{"compound": "ZrHfN", "space_group": "Pmn2₁", "system": "(100) slab, thickness t = 8.2 Å", "method": "PBE", "work function [eV]": 3.18}
{"compound": "WMo3SSe7", "space_group": "Cm", "system": "sheet, 2 layers", "method": "HSE06@PBE", "remark": "doubtful", "ionization energy [eV]": 5.38}
{"compound": "SiO₂ (silica)", "space_group": "Cc", "system": "(010) slab, thickness t = 8.8 Å", "method": "HSE06@PBE", "calculated smallest direct gap [eV]": 3.574, "measured": "bulk SiO2 (P42/mnm): optical gap = 8.75 eV (single crystal, 290 K, optical absorption threshold)"}
{"compound": "Cd3SSe2", "space_group": "I-4m2", "system": "(100) surface, 4.3 Å film", "method": "PBE", "ionization energy [eV]": 5.78}
{"compound": "MoNbN₂", "space_group": "P3m1", "system": "neutral Oᵢ, 32-atom simulation cell", "method": "r2SCAN", "density of states within about 0.4 eV of the Fermi level [states/eV per atom]": 0.315}
{"compound": "InAlSb₂", "space_group": "P4̄m2", "method": "PBEsol", "energy of mixing from InSb and AlSb in the F-43m structure [meV/atom]": 7.220}
{"compound": "GaTa₂Sc₂As", "space_group": "F222", "method": "PBE", "density of states within about 0.4 eV of the Fermi level [states/eV per atom]": 0.469}
{"compound": "GaAlInScO₆", "space_group": "R3", "method": "MACE-MPA-0 (machine-learned potential)", "volume [Å³/atom]": 10.8}
{"compound": "W₂GaCuO₈", "space_group": "P2", "system": "F_{O} (site 4 of 4), 1-in-16 replacement", "method": "PBEsol", "net spin moment of the cell [μB]": 0.973, "largest spin moment on one atom [μB]": 0.265}
{"compound": "SnCu₂Ag", "system": "thin film exposing the (100) face, ca. 9 Å thick, in the ordered crystal's own setting", "method": "PBE", "work function [eV]": 4.48}
{"compound": "quartz-type germania", "system": "(0001) slab, thickness t = 11.4 Å", "method": "r2SCAN", "electron affinity [eV]": 4.47}
{"compound": "1T-tin disulfide", "method": "HSEsol", "calculated smallest direct gap [eV]": 2.490, "measured": "smallest direct gap = 2.88 eV (CdI2 type (C6), direct transition, optical absorption)"}